Calculated properties

We ran GLLB-SC on Hf2S7SeTi2 (Cm) and found that its mean electron mass is 0.50 m_e.

When B1 InN is calculated with DFT-PBEsol, the volume is 12.4 Å³/atom. In experiments on InN (P63mc), the volume is 15.39 Å³/atom (diffraction).

When BiSb (P63/mmc) is calculated with PBE+D3(BJ), the volume is 32.2 Å³/atom.

When a nanosheet of AlCuTe2 (in-plane uniaxial ε = +6%, ⊥ shortest lattice translation) is calculated with DFT-PBEsol, the mean electron mass is 0.21 m_e.

When cubic perovskite O3PbTi (input space group Pmmm, No. 47) is calculated with DFT (LDA), the energy relative to the Pm-3m structure is 0.00 meV/atom.

We ran SevenNet-l3i5 (machine-learned potential) on CGeO8SiSn (Imm2) and found that its lowest optical phonon at the zone centre (negative if imaginary) is -31.15 cm⁻¹.

We ran DFT-PBEsol on KMgYN2 (P-4m2) (at 3 GPa) and found that its lowest optical phonon at the zone centre (negative if imaginary) is 63.46 cm⁻¹, its mean electronic relative permittivity is 4.866 and its long-wavelength refractive index (mean over directions) is 2.206.

We ran SevenNet-0 (machine-learned potential) on CrN2Ta (P4/mmm) and found that its bulk modulus is 362 GPa.

We ran DFT-PBEsol on Pb3S2Se (I4/mmm) ((001) biaxial strain, ε∥ = +2.4%, ε⊥ = 0) and found that its hole mass (harmonic mean over directions) is 0.160 m_e.

When Ag4KO4Sc (I-4m2) (at 20 GPa) is calculated with mBJ, the hole mass (harmonic mean over directions) is 1.605 m_e.

We ran DFT-PBE on AgAlO2 (R3m) and found that its volume is 11.1 Å³/atom. Experiment gives AgAlO2 (P63/mmc) a volume of 11.09 Å³/atom (diffraction).

When NaLaSn2O6 (P4/mmm) is calculated with DFT-PBEsol, the volume is 13.2 Å³/atom.

We ran DFT-HSE06 on a nanosheet of IIn (ΔL/L0 = +1% along the in-plane direction orthogonal to a shortest lattice vector, other dimensions clamped) and found that its computed smallest direct gap is 2.812 eV.

When PtP2 (Pa-3) (on the lattice of PtAs2) is calculated with PET-OMAD-S (machine-learned potential), the bulk modulus is 85 GPa.

We ran DFT-PBEsol on CN4Zr5 (R-3m) (at 6 GPa) and found that its density of states within about 0.2 eV of the Fermi level is 0.319 states/eV per atom.

When AgHf2Sb3 (P-4m2) is calculated with PET-OMat-S (machine-learned potential), the bulk modulus is 87 GPa.

When β-CCuNS (P63mc) is calculated with PET-MAD-S 1.6 (machine-learned potential), the volume is 17.0 Å³/atom. When CCuNS (Pbca) is measured, the volume is 16.53 Å³/atom (diffraction).

We ran DFT-PBEsol on Mg4SSeTe2 (P3m1) and found that its hole mass (harmonic mean over directions) is 0.505 m_e.

When MgO (P63/mmc) is calculated with GW (G0W0 from PBE), the computed smallest direct gap is 4.921 eV. When MgO (magnesia, Fm-3m) is measured, the band gap is 7.8 eV.

When LaScO3 (P2/m) is calculated with WC, the mean electron mass is 1.29 m_e.

We ran DFT-r2SCAN on GeO4Ti (P312) ((0001) biaxial strain, ε = +1%) and found that its mean electron mass is 1.97 m_e.

When ordered Si0.5Ge2.5N4 (Pm) ((001) biaxial strain, ε = +0.8%) is calculated with LAK, the computed band gap is 3.28 eV.

When a sheet of Ga2TeSe (-0.5% biaxial strain in its plane) is calculated with PET-OMat-S (machine-learned potential), the energy relative to the unstrained cell is 0.416 meV/atom and the mean in-plane stress, positive in tension is -0.391 N/m.

When ordered PbGe0.5Sn0.5 (Pmm2) is calculated with DFT-PBE, the energy of formation is 0.19 eV/atom.

When NiAl2 (Fm-3m) is calculated with EAM (force field), the volume is 17.0 Å³/atom.

We ran RPBE on Ga4O8Sn (C2/m) and found that its computed band gap is 2.29 eV.

When NNbSiV (R3m) (at 1.5 GPa) is calculated with DFT (LDA), the density of states within about 0.2 eV of the Fermi level is 0.908 states/eV per atom and the mean Fermi velocity is 3.091 10⁵ m/s.

When Cd4Mg3Te8Zn (I-4m2) (at 0.5 GPa) is calculated with DFT-PBEsol, the lattice constant a is 9.063 Å, the lattice constant c is 12.73 Å, the density is 5.111 g/cm³, the mean distance to the nearest neighbour is 2.733 Å, the shortest distance from Zn to its first shell of neighbours is 2.657 Å and the longest distance from Zn to its first shell of neighbours is 2.657 Å.

We ran DFT-PBE on Al2HfMgO6 (Pmma) (Pmma ordered phase, 67% dissimilar pairs) and found that its mean electron mass is 0.82 m_e.

When zinc blende Sn0.5Ge0.5 is calculated with rev-vdW-DF2, the volume is 30.3 Å³/atom.

We ran revPBE on Au2Ni3Sn2 (C2/m) and found that its density of states within about 0.2 eV of the Fermi level is 0.689 states/eV per atom.

When AlN4ScY2 (P4mm) is calculated with PET-OMAD-S (machine-learned potential), the energy of formation is -1.62 eV/atom.